formula; symmetry; system; theory; result; measured
CdAs; Fm-3m; -; PBE; "density of states within about 0.2 eV of the Fermi energy 0.590 states/eV per atom; mean carrier speed at the Fermi energy 8.657 10⁵ m/s; relative energy vs. the Pbca polymorph 199.4 meV/atom"; -
SnCdO2; P4mm; at p = 4 GPa; PBE+D3(BJ); "a 3.926 Å; lattice constant c 3.986 Å; ρ 7.110 g cm⁻³; mean nearest-neighbour (NN) spacing 2.203 Å; ⟨dNN⟩ (Cd site, 4-fold coordination) 2.244 Å"; -
In3PAs2; Imm2; -; LDA; cell volume per atom 26.7 Å^3/atom; -
WMoS2Se2; P3m1; biaxially strained by -0.5% in the (0001) plane; GLLB-SC; theoretical min. direct gap 1.806 eV; WMoS2Se2 (alloy, P63/mmc): optical gap 1.74 eV (nanostructure, UV-Vis absorbance)
Sr2CaF6; Immm; (001) biaxial strain, ε∥ = +3.6%, ε⊥ = 0; r2SCAN0; theoretical electronic band gap 9.86 eV; -
GeSi3O8; Immm; (001) biaxial strain, ε∥ = +2.25%, ε⊥ = 0; HSE06@PBE; theoretical electronic band gap 5.25 eV; -
PtHf4C4Sn; P3m1; -; PET-OMat-S (machine-learned potential); formation enthalpy -0.23 eV per atom; -
IrAl2; P4/mmm; -; revTPSS; "density of states within about 0.2 eV of the Fermi energy 0.330 states/eV per atom; mean carrier speed at the Fermi energy 8.317 10⁵ m/s"; -